Calculated properties

Measurements on V5Ge3 (P63/mcm) find a volume of 14.23 Å³/atom (diffraction).
Q: What does r2SCAN+D3 give for V5Ge3 in I4/mcm?
A: The average volume per atom is 14 Å^3/atom.

Experiment gives NaBiO3 (R-3) a volume of 14.30 Å³/atom (diffraction).
Task: estimate the r2SCAN+rVV10 result for ilmenite NaBiO<sub>3</sub>.
Answer: average volume per atom 14 Å^3/atom

Measurements on MgO (Fm-3m) find a refractive index of 1.736 (visible spectrum).
Q: What does DFT (LDA) give for periclase (MgO) (remark: of the electrons alone, at long wavelengths)?
A: The index of refraction (n) is 1.78 and the birefringence is 0.000.

As measured, GeI2 (P-3m1) has a = 4.245 Å (CdI2 type).
Task: estimate the r2SCAN+rVV10 result for CdI2-type GeI<sub>2</sub> in P-3m1.
Answer: cell length a 4.223 angstrom and cell length c 6.895 angstrom

In the lab, KYbSiS4 (P21) shows a volume of 24.10 Å³/atom (298 K, diffraction).
Task: estimate the vdW-DF2 result for monoclinic KYbSiS<sub>4</sub> in P2<sub>1</sub>.
Answer: average volume per atom 26 Å^3/atom

Task: estimate the rev-vdW-DF2 result for hexagonal Co<sub>2</sub>Al<sub>5</sub> in P6<sub>3</sub>/mmc.
Answer: magnetic moment per atom 0.0 μB per atom

Experimentally, Ti2O3 (R-3c) has a shear modulus of 94.5 GPa and a Poisson's ratio of 0.302 (α-Al2O3 type, 296 K, Hill average of single-crystal constants, ultrasonic pulse).
Q: What does vdW-DF-cx give for corundum-type Ti<sub>2</sub>O<sub>3</sub> in R-3c?
A: The shear modulus (isotropic average) is 88.9 GPa, the isotropic Young's modulus is 236 GPa, the polycrystalline Poisson's ratio ν is 0.328, the c<sub>11</sub> is 349 GPa, the c<sub>12</sub> is 175 GPa and the c<sub>13</sub> is 174 GPa.

Measurements on LuIr (Pm-3m) find a volume of 18.46 Å³/atom (diffraction).
Task: estimate the DFT (LDA) result for B2 LuIr in Pm-3m.
Answer: average volume per atom 18 Å^3/atom

Q: What does DFT-PBEsol give for Ruddlesden-Popper Ba<sub>2</sub>ZrS<sub>4</sub>?
A: The average volume per atom is 27 Å^3/atom.

Experiment gives CuSe3Br (Pmna) a = 14.363, b = 4.488, c = 7.696 Å (diffraction, on the paper's own axes).
Task: estimate the SCAN result for CuSe3Br in Pmna.
Answer: cell length a 14.330 angstrom, cell length b 4.817 angstrom and cell length c 7.519 angstrom

Task: estimate the optB88-vdW result for matlockite-type BiOI (remark: without LO-TO splitting).
Answer: top zone-centre optical mode 423 cm^-1

When Zr2Ni (I4/mcm) is measured, the C33 is 144.8 GPa (single crystal, 293 K), the C44 is 23.99 GPa (single crystal, 293 K) and the C66 is 9.66 GPa (single crystal, 293 K).
Task: estimate the MS2 result for C16 Zr<sub>2</sub>Ni in I4/mcm.
Answer: c<sub>33</sub> 172 GPa, c<sub>44</sub> 30.4 GPa and c<sub>66</sub> 8.4 GPa

When MgCO3 (R-3c) is measured, the C33 is 156 GPa (magnesite, 298 K), the C44 is 54.8 GPa (magnesite) and the C66 is 93 GPa (Brillouin scattering).
Q: What does B3LYP give for magnesite (MgCO<sub>3</sub>) in R-3c?
A: The c<sub>33</sub> is 153 GPa, the c<sub>44</sub> is 52.5 GPa and the c<sub>66</sub> is 89.3 GPa.

Task: estimate the HSEsol result for cubic Cs<sub>2</sub>KMnF<sub>6</sub> in Fm-3m.
Answer: computed minimum direct band gap 3.65 eV

Experiment gives CuCl (F-43m) a zone-centre TO phonon of 156 cm⁻¹.
Q: What does DFT (r2SCAN) give for zincblende CuCl?
A: The TO phonon frequency at Γ is 156 cm^-1.

Experiment gives CsDyZnTe3 (Cmcm) a band gap of 2.12 eV (approximate value).
Q: What does r2SCANh give for CsDyZnTe3 in Cmcm (remark: 4f levels left out)?
A: The computed E<sub>gap</sub> is 2.3 eV.

Experiment gives LaPt2 (Fd-3m) a volume of 19.43 Å³/atom (diffraction).
Q: What does r2SCAN+rVV10 give for cubic Laves phase LaPt<sub>2</sub>?
A: The average volume per atom is 20 Å^3/atom.

Q: What does DFT (LDA) give for cubic Tb<sub>3</sub>Fe<sub>5</sub>O<sub>12</sub> in Ia-3d?
A: The c<sub>33</sub> is 275 GPa, the c<sub>44</sub> is 71.3 GPa and the c<sub>66</sub> is 71.3 GPa.

Task: estimate the LAK result for orthorhombic EuF<sub>3</sub> in Pnma.
Answer: computed minimum direct band gap 1.07 eV

In the lab, NaMnF3 (Pnma) shows a = 5.747, b = 8.004, c = 5.548 Å (diffraction, on the paper's own axes).
Task: estimate the optB88-vdW result for orthorhombic NaMnF<sub>3</sub> in Pnma.
Answer: cell length a 5.769 angstrom, cell length b 7.992 angstrom and cell length c 5.514 angstrom

Experiment gives KOH (monoclinic, P21/m) a formation enthalpy of -424.7 kJ/mol (298.15 K).
Q: What does BEEF-vdW give for KOH in P21/c?
A: The formation enthalpy is -1.3 eV per atom.

Q: What does HLE17 give for CuCd(SeO3)2 in P21/c (on the r2SCAN structure)?
A: The computed minimum direct band gap is 1.57 eV.

In experiments on KGaSnSe4 (β, monoclinic), the band gap is 1.73 eV (composition K0.996Ga1.038Sn0.963Se4).
Task: estimate the hybrid DFT (HSE06) result for orthorhombic KGaSnSe<sub>4</sub> in I222 (structure from r2SCAN with the rVV10 vdW correction).
Answer: computed E<sub>gap</sub> 2.6 eV

In the lab, CoSi (P213) shows a C11 of 345.3 GPa (single crystal, 300 K) and a C12 of 133.2 GPa (single crystal, 6.5 K, sound velocities).
Task: estimate the r2SCAN0 result for B20 CoSi in P213.
Answer: shear modulus (isotropic average) 116 GPa, isotropic Young's modulus 296 GPa, polycrystalline Poisson's ratio ν 0.271, c<sub>11</sub> 348 GPa, c<sub>12</sub> 149 GPa and c<sub>13</sub> 149 GPa

Task: estimate the DFT-PBEsol result for orthorhombic YNiAl<sub>2</sub> in Cmcm.
Answer: cell length a 4.014 angstrom, cell length b 10.153 angstrom and cell length c 6.806 angstrom

Q: What does PBE0 give for α-GeTe in R3m?
A: The computed minimum direct band gap is 1.60 eV.

Q: What does revPBE+D3 give for hexagonal V<sub>2</sub>GeC in P6<sub>3</sub>/mmc?
A: The shear modulus (isotropic average) is 120 GPa, the isotropic Young's modulus is 301 GPa, the polycrystalline Poisson's ratio ν is 0.261, the c<sub>11</sub> is 322 GPa, the c<sub>12</sub> is 139 GPa and the c<sub>13</sub> is 160 GPa.

Measurements on InAs (F-43m) find a longitudinal speed of sound of 4.2 km/s, a transverse speed of sound of 2.35 km/s and a Debye temperature of 250.9 K (zincblende, 0 K, calorimetric).
Task: estimate the RPBE result for zincblende InAs in F-43m.
Answer: longitudinal sound speed c<sub>l</sub> 3.85 km s⁻¹, speed of sound (shear) 2.18 km s⁻¹ and θ<sub>D</sub> 229 K

Measurements on Ag2SO4 (Fddd) find a = 5.82 Å (oF56, on the paper's own axes).
Q: What does DFT (r2SCAN) give for orthorhombic Ag<sub>2</sub>SO<sub>4</sub> in Fddd?
A: The cell length a is 5.563 angstrom and the cell length c is 12.529 angstrom.

In experiments on CeB6 (Pm-3m), the volume is 10.16 Å³/atom (338 K, diffraction).
Q: What does r2SCANh give for cubic CeB<sub>6</sub> in Pm-3m?
A: The average volume per atom is 10 Å^3/atom.

In the lab, Cs2CdSn3Se8 (P212121) shows a = 7.934, b = 12.734, c = 18.539 Å (293 K, diffraction, on the paper's own axes).
Task: estimate the B3LYP result for orthorhombic Cs<sub>2</sub>CdSn<sub>3</sub>Se<sub>8</sub> in P2<sub>1</sub>2<sub>1</sub>2<sub>1</sub> (remark: it relaxed far from the starting structure).
Answer: cell length a 8.251 angstrom, cell length b 14.694 angstrom and cell length c 19.291 angstrom

Experimentally, LaAlO3 (R-3c) has a formation enthalpy of -3588 kJ/mol for La2Al2O6 (298 K).
Q: What does vdW-DF3-opt2 give for rhombohedral LaAlO3 in R-3c?
A: The formation enthalpy is -3.6 eV per atom.